Simulation summary

HfGeSi₄N₈ [I-4]; GGA-PBE; volume 11.0 Å³ per atom
NbMoRu₂ [P4/mmm], biaxial ε_∥ = +1.5%, (100) plane; GGA-PBEsol (remark: without LO-TO splitting); highest-frequency Γ mode without LO–TO splitting 205 cm-1
D0a NbNi₃, biaxial ε_∥ = -1.2%, (010) plane; PET-MAD-S 1.6 (machine-learned potential); volume 11.9 Å³ per atom; vs lab value: unstrained NbNi3 (Pmmn): volume = 12.44 Å³/atom (diffraction)
CdAlGaS₄ [I-4], biaxial ε_∥ = -1%, (110) plane; HSEsol; theoretical bandgap energy 3.45 eV
CdSnN2 [R3m]; GGA-PBE; theoretical bandgap energy 0.00 eV
CaRuO₃ [I4/mcm]; revPBE; D(E) averaged from about 0.2 eV below to about 0.2 eV above E_F 0.714 states/eV per atom; spin polarization ratio near the Fermi energy -32.66 %; highest spin magnetic moment among all atomic sites 0.287 μ_B
RhNiAl₂ [P4/mmm], at 4.5 GPa; GGA-PBE; lattice parameter a 2.937 Å; c 5.817 Å; ρ_calc 7.132 g/cm^3; mean nearest-neighbor separation 2.518 Å; minimum first-shell distance around Ni 2.499 Å; first-shell Ni bond distance (max.) 2.499 Å
Be₂Cd₄SeTe₅ [Pmm2]; PBE0@PBE; theoretical lowest direct band-gap energy E_dir 2.464 eV